## Cr2Ru (Fd-3m), at 4.5 GPa
r²SCAN results
volume per atom: 11.8 Å3/atom

## Cr2B (I4/mcm), at 1.5 GPa
GGA-PBEsol results
D(E) averaged from about 0.2 eV below to about 0.2 eV above EF: 0.857 states/eV per atom

## ScCoNiGe2 (I-4m2)
GGA-PBEsol results
lattice constant a: 3.818 Å
cell parameter along the c axis: 9.957 Å
volumetric mass density: 7.042 g cm⁻³
mean NN distance: 2.430 Å

## C12H12S4 (P2_1/c), at 3 GPa
LDA results
conduction-band effective mass: 5.60 m_e

## LiS2 (Pa-3)
r2SCAN+D4 results
calculated E_gap: 0.00 eV

## Al4PAsSb2 (Cm)
r²SCAN results
hole conductivity effective mass (directional harmonic mean): 0.252 m_e

## CaPdAg (Imma)
GGA-PBEsol results
elastic Debye temperature θD: 279.1 K

## ScSiO (R-3m)
MACE-MPA-0 (machine-learned potential) results
bulk modulus B: 69 GPa

## FeMnPtAu5 (Pmm2)
GGA-PBEsol results
net magnetization: 0.90 μ_B/atom

## TlAg2AuS2 (C2/c)
r²SCAN results
volumetric mass density: 7.291 g cm⁻³
mean NN distance: 2.528 Å
lattice constant a: 10.04 Å
lattice parameter b: 6.002 Å
cell parameter along the c axis: 10.30 Å
interaxial angle β in the conventional cell: 91.19 deg

## C4H16Cl4FeN2 (P21/c), at 1 GPa
rVV10 results
lowest zone-center optical phonon frequency (negative if imaginary): 35.02 cm⁻¹

## Pt5Sn2 (P4/mmm)
PET-OMat-S (machine-learned potential) results
Voigt–Reuss–Hill shear modulus: 55.96 GPa
Young's modulus (Voigt–Reuss–Hill average): 151.3 GPa
elastic stiffness c11: 223.4 GPa
elastic stiffness c12: 144.9 GPa
elastic stiffness c13: 143.0 GPa
elastic stiffness c33: 220.5 GPa

## CI3F (Pnma)
r2SCAN+D3(BJ) results
calculated E_gap: 2.02 eV

## C16H8F6O6S2 (P-1), at 1.5 GPa
HSE06+D3 results
lattice constant a: 5.683 Å
lattice parameter b: 8.314 Å
cell parameter along the c axis: 9.395 Å
volumetric mass density: 2.008 g cm⁻³
mean NN distance: 1.248 Å
shortest H–X distance (X in the first shell): 1.078 Å
experiment: C16H8F6O6S2 (P-1): a = 5.801, b = 8.592, c = 9.705 Å (single crystal, 100 K, single-crystal X-ray diffraction, on the paper's own axes)

## Pb3SnSeTe3 (R3m)
MACE-MPA-0 (machine-learned potential) results
bulk modulus B: 36 GPa

## HfPt3Si4 (Pm), constrained to the HfNi3Si4 lattice
r²SCAN results
calculated E_gap: 0.00 eV

## Co4STe3 (P4mm)
r2SCAN+rVV10 results
volume per atom: 19.3 Å3/atom

## C6H6N2O5 (P2_1/c), at 2 GPa
r2SCAN+D3(BJ) results
volume per atom: 8.8 Å3/atom
experiment: C6H6N2O5 (P21/c) at ambient pressure: volume = 10.14 Å³/atom (150 K, diffraction)

## Hf2WV2Se10 (P-3m1)
LDA results
remark: doubtful
bulk modulus B: 45 GPa

## YNi4B (P6/mmm), at 2.5 GPa
SevenNet-0 (machine-learned potential) results
volume per atom: 12.3 Å3/atom

## C5H8BrIN2OTe (P-1)
SevenNet-l3i5+D3(BJ) (machine-learned potential) results
Voigt–Reuss–Hill shear modulus: 5.78 GPa
Young's modulus (Voigt–Reuss–Hill average): 15.44 GPa
Poisson's ratio (Voigt–Reuss–Hill average): 0.337

## Sc3Pd2Cu (P-3m1)
r2SCAN+rVV10 results
enthalpy of formation: -0.71 eV/atom

## Ag2CdBr2I2 (P1)
r²SCAN results
polycrystalline transverse sound velocity: 0.930 km s⁻¹
elastic Debye temperature θD: 95.23 K

## KIn3Sb2Te2 (P-4m2)
HSE06 results
calculated E_gap: 0.83 eV